KNaAu2O4 (space group Amm2, orthorhombic) / r2SCAN+rVV10 / formation energy from the elements -0.91 eV atom⁻¹
Na2Ta3Se9 (space group Amm2, orthorhombic) / r²SCAN / formation energy from the elements -0.92 eV atom⁻¹
BaMgHgAs2 (space group I-4m2, tetragonal) / r²SCAN / formation energy from the elements -0.83 eV atom⁻¹
Li2RuO4 (space group Pc, monoclinic) / r²SCAN / formation energy from the elements -1.47 eV atom⁻¹
Rb5Co2S6 (space group C2/m, monoclinic) / r²SCAN / formation energy from the elements -0.96 eV atom⁻¹
Hf5TaOs3Cu (space group P4/nmm, tetragonal) / r²SCAN / formation energy from the elements -0.40 eV atom⁻¹
Sc2ClF5 (space group C2/m, monoclinic) / r2SCAN+rVV10 / formation energy from the elements -3.92 eV atom⁻¹
ZrNF (space group P3m1, trigonal) / rev-vdW-DF2 / formation energy from the elements -2.33 eV atom⁻¹
BeMn2O4 (space group Pnma, orthorhombic) / r2SCAN+U / formation energy from the elements -2.24 eV atom⁻¹
LaAg4F12 (space group Im-3, cubic) / r²SCAN / formation energy from the elements -1.97 eV atom⁻¹
Na6Pt3H10 (space group Fmmm, orthorhombic) / r²SCAN / formation energy from the elements -0.42 eV atom⁻¹
LiNi3O6 (space group C2/m, monoclinic) / r2SCAN+U / formation energy from the elements -1.05 eV atom⁻¹
Ca2MgMoO6 (space group P2_1/c, monoclinic) / r2SCANh / formation energy from the elements -2.88 eV atom⁻¹
CsKTe (space group P4/nmm, tetragonal) / GGA-PBE / formation energy from the elements -1.04 eV atom⁻¹
CuB3Se5 (space group P1, triclinic) / r²SCAN / formation energy from the elements -0.14 eV atom⁻¹
Li3Ag2FeCl8 (space group P-3m1, trigonal) / r2SCAN+U / formation energy from the elements -1.31 eV atom⁻¹
KCuSe (space group P-6m2, hexagonal) / r2SCAN+rVV10 / formation energy from the elements -0.80 eV atom⁻¹
LaF3 (space group Pmmn) / HSE / formation energy from the elements -4.25 eV atom⁻¹ [measured: LaF3 (P-3c1): formation enthalpy -1700 kJ/mol (298.15 K, fluorine bomb calorimetry)]
KMn2FeS4 (space group C2/m, monoclinic) / r²SCAN / formation energy from the elements -1.03 eV atom⁻¹
Ni6O7 (space group C2/m) / r2SCAN+U / formation energy from the elements -1.08 eV atom⁻¹
NH4(HF)2F (space group Imm2, orthorhombic) / r²SCAN / formation energy from the elements -1.24 eV atom⁻¹
TiNBr (space group Pca2_1, orthorhombic) / HSE06+D3 / formation energy from the elements -1.33 eV atom⁻¹
Li3SbS4 (space group I-42m) / r²SCAN / formation energy from the elements -0.99 eV atom⁻¹
RhSn4 (space group P4/nbm, tetragonal) / r²SCAN / formation energy from the elements -0.19 eV atom⁻¹